C8H6Br4 in P-1
functional: DFT-LDA
calculated band gap: 2.74 eV

W3VHf2 in P4/mmm
functional: MACE-MPA-0 (machine-learned potential)
shear modulus (Hill average): 48.61 GPa
Young's modulus (Hill average): 134.5 GPa
elastic constant C11: 275.5 GPa
elastic constant C12: 134.8 GPa
elastic constant C13: 156.6 GPa
elastic constant C33: 290.5 GPa

C8H8I4 in P21/c, +2% uniaxial strain along [010]
functional: r2SCAN+D3(BJ)
calculated band gap: 2.65 eV

WRuO5 in Amm2, +0.75% biaxial strain in the (100) plane
functional: r²SCAN
longest distance from Ru to its first shell of neighbours: 2.116 Å
strain normal to the (100) plane: -0.084 %

Ag3Mn in P4/nmm
functional: GGA-PBEsol
density of states within about 0.2 eV of the Fermi level: 0.464 states/eV per atom
spin polarisation near the Fermi level: 0.73 %
largest spin moment on one atom: 3.195 μB

RuH3 in Pm-3m
functional: MACE-MPA-0 (machine-learned potential)
bulk modulus: 198 GPa

Au5CaSi2 in Immm
functional: HSE
remark: doubtful: it includes the strain energy of another functional's geometry
formation energy: -0.29 eV per atom

Ti4MoSi3 in Cmmm
functional: GGA-PBEsol
volume: 14.5 Å³ per atom

CH3I in P21/c
functional: PET-OMat-S+D3(BJ) (machine-learned potential)
remark: doubtful: it relaxed to a cell whose proportions differ from the given one's by over 8%
formation energy: -0.22 eV per atom

Zr4ZnCdC in P-1
functional: r²SCAN
volume: 19.1 Å³ per atom

MgSc2CSn in P4/mmm
functional: MACE-MPA-0 (machine-learned potential)
lowest optical phonon at the zone centre (negative if imaginary): 110.3 cm⁻¹

MgCd2SSe2 in Imm2
functional: HSE
calculated smallest direct gap: 2.155 eV
shear modulus (Hill average): 17.57 GPa
Young's modulus (Hill average): 47.45 GPa
Poisson's ratio (Hill average): 0.350
longitudinal speed of sound in a polycrystal: 4.098 km/s
transverse speed of sound in a polycrystal: 1.969 km/s

Al5Ru6W in Cmmm
functional: HSE
density of states within about 0.4 eV of the Fermi level: 0.336 states/eV per atom

Zn4Na2KCsP4 in I4mm
functional: LAK
calculated band gap: 1.11 eV

Co3Pu in R-3m, +1.5% biaxial strain in the (0001) plane, other dimensions held
functional: PET-OMat-S (machine-learned potential)
energy relative to the unstrained cell: 5.715 meV/atom
mean in-plane stress, positive in tension: 4.207 GPa

orthorhombic WP
functional: vdW-DF-cx
volume: 14.6 Å³ per atom
lab value: volume 14.39 Å³/atom (diffraction)

RhPdBaGe2 in F222, at 1.5 GPa
functional: DFT-LDA
calculated band gap: 0.00 eV

TaPdCuIn in F-43m
functional: vdW-DF-cx
density of states within about 0.2 eV of the Fermi level: 0.485 states/eV per atom
mean Fermi velocity: 4.437 10⁵ m/s
shear modulus (Hill average): 43.22 GPa
Young's modulus (Hill average): 120.0 GPa
elastic constant C11: 194.8 GPa
elastic constant C12: 171.1 GPa

ZnNi2Sc in P4/mmm, on the lattice of TiNi2Zn
functional: MS0
density of states within about 0.2 eV of the Fermi level: 0.400 states/eV per atom
mean Fermi velocity: 4.737 10⁵ m/s

Pt2HfSe6 in C2/m
functional: rev-vdW-DF2
hole mass (harmonic mean over directions): 0.570 m_e

BiFeCu in P4/nmm, -0.8% uniaxial strain along [001]
functional: GGA-PBEsol
net magnetic moment: 0.80 μB per atom

SnCd3SSe3 in Cm
functional: DFT-LDA
density of states within about 0.2 eV of the Fermi level: 0.101 states/eV per atom

YLuAsSb in R3m
functional: HSE
lowest optical phonon at the zone centre (negative if imaginary): 102.3 cm⁻¹

BeCu2ZrS4 in C2
functional: GGA-PBEsol
volume: 18.0 Å³ per atom